Computed values

1. NbBaO$_3$ (P6$_3$/mmc, No. 194), $\mathrm{Sb_{Nb}}$ center, 1 of 8 replaced: BLYP calculated largest gap near E$_F$ 1.079 eV, calculated occupied-unoccupied gap 0.100 eV
2. AuInTe2 (P21): r2SCAN electron effective mass 0.29 m₀
3. LiScPdSn (F-43m), neutral Sc vacancy, 32-atom cell, from the pure elements: HSE06 (remark: doubtful: it includes the strain energy of another functional's geometry) E$_f$ 1.46 eV
4. VUC$_2$ (Pnma, No. 62): OFR2 (remark: doubtful: the average over energy may be far from the value at the Fermi level itself, and can even change the other way) mean density of states in a window of roughly ±0.4 eV centred on E$_F$ 1.014 states/eV per atom
5. Y$_2$Ge$_2$Bi (P4/mbm, No. 127), $\mathrm{V_{Y}}^{0}$ center, 30 atoms per supercell: PBEsol mean density of states in a window of roughly ±0.4 eV centred on E$_F$ 0.467 states/eV per atom
6. Na$_2$Te$_3$Mo$_3$O$_{16}$ (C2, No. 5): MN15 calculated largest gap near E$_F$ 5.745 eV, calculated occupied-unoccupied gap 5.745 eV [observed: band gap = 2.95 eV]
7. HfSc$_3$C$_2$Sb$_2$ (P3m1, No. 156): PBEsol C33 204.1 GPa, C44 65.48 GPa, Poisson's ratio (Hill) 0.263, polycrystalline longitudinal elastic wave velocity v$_l$ 5.385 km s⁻¹, transverse elastic wave velocity in the polycrystal 3.056 km s⁻¹, Debye temperature from elastic constants 391.1 K
8. (110) Ba$_4$PoI$_4$ surface (C2/m, No. 12), 9.2 Å thick: HSE06 (remark: doubtful: it includes the strain energy of another functional's geometry) surface energy γ 0.35 J m⁻²